Calculations on bismuth orthosilicate (I-43d, #220) with r²SCAN+rVV10 yield a calculated smallest direct gap of 4.59 eV. When Bi4Si3O12 (I-43d) is measured, the optical gap is 4.35 eV (single crystal, transmission cut-off wavelength).

With B3LYP, we obtain for sodium metaborate (R-3c, #167) an atomic volume of 11.2 A^3/atom. Experiment gives NaBO2 (R-3c) a volume of 11.08 Å³/atom (diffraction).

Calculations on Ce6Si4S17 (P-1, #2) with r²SCAN+D3 yield a cell parameter a of 8.940 Å, a lattice parameter b of 9.982 Å, a lattice constant c of 14.270 Å, an interaxial angle alpha of 82.12 °, a unit cell parameter beta of 86.91 ° and a γ of 89.46 °.

Calculations on lithium gadolinium fluoride (I41/a, #88) with HSEsol (remark: in its own antiferromagnetic order) yield a net magnetization of 0.00 μB per atom.

Calculations on Rb2ZrF6 (P-3m1) with vdW-DF3-opt2 (remark: without LO-TO splitting) yield a highest Γ-point phonon frequency of 569 1/cm.

Calculations on wurtzite beryllium oxide with r²SCANh yield an E_f of -3.00 eV atom⁻¹. As measured, BeO (P63mc) has a formation enthalpy of -145.4 kcal/mol (α, 298 K).

With r²SCAN+rVV10, we obtain for AlB2-type yttrium disilicide an atomic volume of 18.9 A^3/atom. In the lab, it shows a volume of 17.71 Å³/atom (diffraction).

With GGA-PBE, we obtain for siderite (iron carbonate) (R-3c, #167) an ε_∞ of 7.71.

With RPBE, we obtain for Pb4Ga4GeS12 (P-421c, #114) an atomic volume of 27.5 A^3/atom. Measurements on it find a volume of 23.43 Å³/atom (293 K, diffraction).

Calculations on sulvanite Cu3VS4 (P-43m) with r²SCAN0 (remark: the highest of several) yield a zone-center LO phonon frequency of 486 1/cm.

Calculations on hcp hafnium (P63/mmc, #194) with revPBE yield a bulk elastic modulus of 103 GPa. In the lab, it shows a bulk modulus of 109 GPa.

Calculations on aragonite-type lead carbonate with r²SCANh yield a calculated smallest direct gap of 4.65 eV. In experiments on it, the band gap is 4.4 eV.

With r²SCAN+D3, we obtain for cubic Laves phase yttrium dialuminide a G (polycrystalline average) of 71.5 GPa, an isotropic modulus of elasticity E of 169 GPa, a ν (polycrystalline) of 0.181, a C11 of 196 GPa, a C12 of 34.2 GPa and a C13 of 34.2 GPa. In experiments on it, the C11 is 171 GPa.

Calculations on BiTaO4 (Pnna) with revPBE yield a cell parameter a of 5.789 Å, a lattice parameter b of 12.000 Å and a lattice constant c of 5.085 Å. In the lab, BiTaO4 (Pnna) shows a = 5.638, b = 11.773, c = 4.961 Å (diffraction, on the paper's own axes).

Calculations on half-Heusler yttrium platinum antimonide with r²SCAN yield an E_f of -1.36 eV atom⁻¹.

Calculations on D03 triiron silicide with HSE yield a bulk elastic modulus of 127 GPa.